SrCo2SiGe (I4mm, #107), fixed SrRh2SiGe cell
functional: PBEsol+SOC
net magnetization: 0.11 μB per atom

CoPd2 (Cmcm), spins up-up-down-down
functional: PBEsol
net magnetization: 0.00 μB per atom

Pb3FeNb2O9 (P-3m1)
functional: HSE06
net magnetization: 0.27 μB per atom

Nd2AlNO3 (I4mm, #107)
functional: MS-B86bl
remark: doubtful: the cell isn't fully relaxed
net magnetization: 0.86 μB per atom

CrP2Se6 (R3, #146), (0001) plane strained biaxially by -1.5%
functional: rev-vdW-DF2
net magnetization: 0.22 μB per atom

MgRuCo2C (P4/mmm, #123), (001) plane strained biaxially by +3%
functional: LDA
net magnetization: 0.35 μB per atom

alpha-TiCl3, fixed VCl3 cell
functional: HSE06
net magnetization: 0.25 μB per atom

AlCoAg14 (Cmmm, #65)
functional: HSE12s
net magnetization: 0.13 μB per atom

Mn2Zn2N (P4/mmm, #123)
functional: WC
remark: doubtful
net magnetization: 0.82 μB per atom

SrLuFe2O5 (P4/mmm)
functional: r2SCAN+rVV10
net magnetization: 0.94 μB per atom

VOF2 (Imm2, #44), magnetic moments in a 90° spiral
functional: LDA
net magnetization: 0.00 μB per atom

TiMnPdCd (Pmmm, #47), (010) in-plane biaxial strain of +1.5%, no out-of-plane cell relaxation
functional: MS0
remark: doubtful
net magnetization: 0.44 μB per atom

Ca3RuO6 (C2/m, #12)
functional: GAM
net magnetization: 0.20 μB per atom

NpNi2Si2 (I4/mmm, #139)
functional: PBEsol
remark: not the ground state
net magnetization: 0.70 μB per atom

MnTe2 (P63mc, #186), fixed TiTe2 cell
functional: TPSS
net magnetization: 1.02 μB per atom

TiTaO4 (I-4m2)
functional: r2SCAN
net magnetization: 0.14 μB per atom

FrCrTe2 (R-3m), on the lattice of FrCrSe2
functional: HSE06
net magnetization: 0.75 μB per atom

TiRuFeAl (F-43m, #216)
functional: SCAN+rVV10
net magnetization: 0.22 μB per atom

FeAu2In (Pmmm, #47), [100] axis strained by +3%, remaining dimensions unchanged
functional: HSE06
net magnetization: 0.00 μB per atom

Mn3Ge (P63/mmc, #194)
functional: LDA
net magnetization: 0.91 μB per atom
lab value: Mn3Ge (D0_22, I4/mmm): saturation moment per atom 0.23 μB (298 K, composition Mn3.4Ge)

O (P42/mnm, #136), external pressure of 4 GPa
functional: rev-vdW-DF2
remark: doubtful: a reported test of magnetic order or of stability may not show what is said of it
net magnetization: 1.00 μB per atom

CoPd (Pmma, #51), external pressure of 20 GPa
functional: HSE06
net magnetization: 1.26 μB per atom
lab value: CoPd (Fm-3m) at ambient pressure: saturation moment per atom 1.16 μB (extrapolated to 0 K and infinite field, magnetic induction)

HfFe2 (Fd-3m, #227), collinear uudd ordering
functional: PBEsol
net magnetization: 0.00 μB per atom
lab value: HfFe2 (MgCu2 type, Fd-3m): saturation moment per atom 0.973 μB

wurtzite MnS, collinear uudd ordering
functional: r2SCAN
net magnetization: 0.00 μB per atom

fct CoPt, (001) in-plane biaxial strain of -2.25%, no out-of-plane cell relaxation
functional: r2SCAN
net magnetization: 1.19 μB per atom
lab value: unstrained CoPt (P4/mmm): net moment 1.2 μB/atom

CrRu2ZnN (P4/mmm)
functional: PBEsol+SOC
net magnetization: 0.45 μB per atom

BiTl2FeO6 (P1, #1), parallel spin alignment
functional: HSE06
net magnetization: 0.50 μB per atom

CoGeO3 (Cmcm), on the lattice of MnGeO3
functional: vdW-DF-cx
net magnetization: 0.60 μB per atom

NbRe2Se2Te4 (P3m1)
functional: PBEsol
net magnetization: 0.09 μB per atom

YMnFeSi2 (F222, #22), external pressure of 12 GPa
functional: PBEsol
net magnetization: 0.48 μB per atom

BaCaMn4As4 (Pm, #6)
functional: r2SCAN
net magnetization: 0.00 μB per atom

Co8Sn (I4/mmm, #139), ferromagnetic configuration
functional: r2SCAN
net magnetization: 1.55 μB per atom